Cu3Ni2 [P-3m1] by DFT-r2SCAN -> average volume per atom 12.4 Å³/atom
ScSeCl [No. 59] by B1WC -> calculated energy gap 2.39 eV
CS₂ [No. 62] by r²SCAN+D3(BJ) (remark: doubtful) -> me* 1.45 m0
CdSiN2 [I-42d] by DFT-HSE06 -> unit-cell edge length a 4.795 angstrom, c-axis length 8.178 angstrom, crystal density 5.954 g/cc, mean NN distance 1.879 angstrom, minimum first-shell coordination distance d_min of Cd 2.278 angstrom, longest center-to-vertex distance in the Cd coordination polyhedron 2.278 angstrom
Sn₂Re₂Se₅Te₃ [No. 156], P = 6 GPa by HSE12s -> calculated energy gap 0.00 eV
MgPb₅Se₂Te₄ [No. 156] by GAM -> elastic modulus C44 9.25 GPa
Ru-Mo-Al-Co compound Ru₂MoAl₇Co [No. 8] by DFT-HSE06 -> DOS within ~0.4 eV of EF 0.157 states/eV per atom, spin polarization around the Fermi energy -9.83 %, largest local magnetic moment (spin contribution) 1.856 μB
MoCr4Al [F-43m] by DFT-r2SCAN -> unit-cell edge length a 6.723 angstrom, crystal density 7.235 g/cc, mean NN distance 2.511 angstrom
C₁₀H₁₅N₃O₈ [No. 1], P = 2 GPa by TASK (remark: doubtful) -> hole effective mass (harmonic mean over directions) 3.621 m0
InBN₂ [No. 187] by r²SCAN+rVV10 (remark: doubtful: two programs disagree under rev-vdW-DF2) -> c-axis length 6.654 angstrom
cesium nickel rhodium sulfide Cs₂NiRhS₄ [No. 13], ε_[010] = -3%, uniaxial by DFT-r2SCAN -> average volume per atom 21.9 Å³/atom
HgBe₄SSe₄ [No. 160] by DFT-PBEsol -> average volume per atom 18.4 Å³/atom
PbGeSi₃ [No. 44] by DFT-r2SCAN -> crystal density 5.049 g/cc, mean NN distance 2.437 angstrom, unit-cell edge length a 4.062 angstrom, cell parameter along the b axis 20.32 angstrom, c-axis length 5.803 angstrom, average nearest-neighbor distance at the 4-coordinate Pb site 2.634 angstrom
K₂SCl₄I₂ [No. 139] by DFT-PBEsol -> average volume per atom 29.3 Å³/atom
YAlO2S [P4mm] by PBE0 -> calculated energy gap 5.46 eV
Pb4SbAsBr2 [I-4m2] by PET-OMat-S (machine-learned potential) (remark: without LO-TO splitting) -> highest optical phonon frequency at Γ 168 1/cm
C12H14Ru [P212121], at 3 GPa by HSE06+D3(BJ) -> lowest Γ-point phonon frequency excluding acoustic modes (imaginary reported as negative) 46.08 1/cm
Ta-W compound TaW₇ [No. 123] by DFT-PBEsol -> E_form -0.06 eV/atom
Mg₃Y₃PtAgAl [No. 174] by MACE-MPA-0 (machine-learned potential) -> G_VRH 25.37 GPa, modulus of elasticity (Hill average) 66.64 GPa, elastic modulus C11 94.79 GPa, elastic modulus C12 30.07 GPa, elastic modulus C13 55.22 GPa, elastic modulus C33 65.87 GPa
Np [No. 129], (001) plane strained biaxially by +2% by DFT-r2SCAN -> lowest Γ-point phonon frequency excluding acoustic modes (imaginary reported as negative) 75.38 1/cm
Fe-Sn compound Fe₃Sn [No. 223] by DFT-r2SCAN -> magnetic moment per atom 2.04 μB per atom [measured: Fe3Sn (P63/mmc): net moment 1.7 μB/atom (at 2 K, by SQUID magnetometry, on a single crystal)]
Sn₄Zn₄SeSTe₆ [No. 2] by DFT-r2SCAN -> E_form -0.27 eV/atom
Cu-Au-In compound CuAu₆In₂ [No. 12] by DFT-PBEsol -> average volume per atom 17.4 Å³/atom
WReS₂Te₂ [No. 164] by PET-MAD-S 1.6 (machine-learned potential) (remark: doubtful: it includes the strain energy of another functional's geometry) -> E_form -0.29 eV/atom